Computed values

Compound & Space group & System & Theory & Result & observed \\
\hline
tetragonal Fe₅MnNi₆ & P4/mmm & Ni-site Pt (Pt_Ni) (site 2 of 3), with 8.33% platinum & DFT-PBEsol & lattice constant a 2.483 Å; lattice constant c 21.32 Å; mean distance from the doped site to its 12 nearest neighbours 2.546 Å; change in volume per atom 2.359 % & - \\
tetragonal BrLi & P4₂/mnm & Br-site Te (Te_Br), 1 out of 16 & DFT-r2SCAN & lattice constant a 7.024 Å; lattice constant c 4.260 Å; mean distance from the doped site to its 4 nearest neighbours 2.780 Å; change in volume per atom 1.687 % & - \\
L12 Ni₃Sn & - & Sn-site As (As_Sn), 1 out of 8 & DFT-r2SCAN & lattice constant a 3.675 Å; mean distance from the doped site to its 12 nearest neighbours 2.545 Å; change in volume per atom -1.382 % & - \\
Ca5MgS6 & C2/m & In substituting for Ca (site 1 of 3), 5% In & DFT-r2SCAN & lattice constant a 6.891 Å; lattice constant b 11.92 Å; lattice constant c 6.887 Å; mean distance from the doped site to its 6 nearest neighbours 2.859 Å; change in volume per atom 0.120 % & - \\
tetragonal Ir & I4/mmm & Sc substitutional (Sc_Ir), 1 out of 36 & DFT-r2SCAN & lattice constant a 2.725 Å; lattice constant c 3.851 Å; mean distance from the doped site to its 12 nearest neighbours 2.746 Å; change in volume per atom 0.624 % & - \\
CdSnS2 & P4/mmm & - & r2SCAN+D3(BJ) & lattice constant a 3.957 Å; lattice constant c 5.580 Å & - \\
δ′-NNb & P6₃/mmc & N-site H (H_N), 1 out of 18 & DFT-r2SCAN & lattice constant a 2.980 Å; lattice constant c 5.539 Å; mean distance from the doped site to its 6 nearest neighbours 2.204 Å; change in volume per atom -0.098 % & - \\
trigonal MoN & P31c & Mo-site Mg (Mg_Mo) (site 1 of 2), 1 out of 24 & DFT-r2SCAN & lattice constant a 5.743 Å; lattice constant c 5.620 Å; change in volume per atom -0.093 % & - \\
TaSe2 & P-6m2 & Ga substituting for Ta (site 3 of 3), 1 in 12 & r2SCAN+D3(BJ) & lattice constant a 3.479 Å; lattice constant c 25.31 Å; mean distance from the doped site to its 6 nearest neighbours 2.854 Å; change in volume per atom 0.517 % & - \\
monoclinic ordered Zr₀.₅Ti₀.₅Te₂ & P2/m & - & r2SCAN+rVV10 & lattice constant a 6.647 Å; lattice constant b 3.892 Å; lattice constant c 6.751 Å & c = 6.55 Å (X-ray diffraction, on the paper's own axes) \\
Mo2S2SeTe & - & I substituting for S (site 1 of 2) in a sheet, 1 in 12 & DFT-r2SCAN & lattice constant a 3.334 Å; lattice constant b 5.772 Å; height between the outermost atoms 3.630 Å; mean distance from the doped site to its 3 nearest neighbours 2.776 Å; change in area per atom 1.925 % & - \\
hexagonal AlC₂MoTi₂ & P6₃mc & Al-site Ga (Ga_Al), 1 out of 8 & DFT-r2SCAN & lattice constant a 3.042 Å; lattice constant c 18.48 Å; mean distance from the doped site to its 12 nearest neighbours 2.930 Å; change in volume per atom -0.103 % & - \\